Calculations on elpasolite Cs₂NaFeCl₆ with PBE+U (remark: the highest polar mode's) yield a TO phonon at Γ of 234 cm⁻¹.
Calculations on CaGeO₃ perovskite [Pnma, no. 62] with AM05 yield an elastic constant C33 of 313 GPa, an elastic constant C44 of 118 GPa and an elastic constant C66 of 137 GPa.
Calculations on orthorhombic I with MS2 yield a volume of 45 Å³/atom. Experimentally, I (Cmce) has a volume of 42.63 Å³/atom (diffraction).
Calculations on MnNi [P4/mmm, no. 123] with optB88-vdW yield a lattice constant a of 2.543 Å and a lattice constant c of 3.580 Å. Experimentally, it has a = 2.61, c = 3.49 Å (diffraction).
Calculations on KI [Fm3̄m, no. 225] with BLYP yield an electronic permittivity of 2.68. In the lab, it shows an electronic permittivity of 2.62.
Calculations on Cu3Au-type Pd₃Sn with AM05 yield a lattice constant a of 3.968 Å. In experiments on it, a = 3.974 Å (polycrystal, powder XRD).
With DFT-PBEsol, we obtain for BaEu₂ZnO₅ [Pnma, no. 62] a net magnetic moment of 1.3 μB/atom.
Calculations on Zn₂SiO₄-I with revPBE yield a formation energy of -1.9 eV/atom. Experimentally, Zn2SiO4 (R-3) has a formation enthalpy of -391.3 kcal/mol (298 K).
Calculations on W5B21 [P63/m] with DFT (LDA) yield a lattice constant a of 8.896 Å and a lattice constant c of 6.276 Å.
With BEEF-vdW, we obtain for marcasite CrSb₂ a lattice constant a of 6.113 Å, a lattice constant b of 7.001 Å and a lattice constant c of 3.353 Å. Experimentally, CrSb2 (Pnnm) has a = 6.025, b = 6.871 Å (marcasite, X-ray diffraction, on the paper's own axes).
Calculations on cubic PrH₂ with DFT-PBE yield a volume of 14 Å³/atom. Experiment gives PrH2 (Fm-3m) a volume of 13.99 Å³/atom (diffraction).
Calculations on SrHI3O9 [P21/c] with DFT (LDA) yield a volume of 14 Å³/atom.
Calculations on cyclohexasulfur (S) with r²SCAN0 yield a computed least direct gap of 4.26 eV.
With DFT-HSE06, we obtain for green phase BaHo₂CuO₅ a volume of 13 Å³/atom. Measurements on it find a volume of 13.67 Å³/atom (diffraction).
Calculations on 3R-ZrCl2 [R3m] with vdW-DF2 yield a volume of 23 Å³/atom. When it is measured, the volume is 21.33 Å³/atom (diffraction).
Calculations on theta-CuAl2 [I4/mcm] with SCAN yield an isotropic shear modulus of 55.5 GPa, an isotropic Young's modulus of 144 GPa, an isotropic Poisson's ratio of 0.296, an elastic constant C11 of 205 GPa, an elastic constant C12 of 72.7 GPa and an elastic constant C13 of 70.4 GPa. As measured, it has a shear modulus of 41.4 GPa (4.2 K, ultrasonic pulse-echo), a Young's modulus of 105 GPa (body-centred tetragonal) and a Poisson's ratio of 0.34.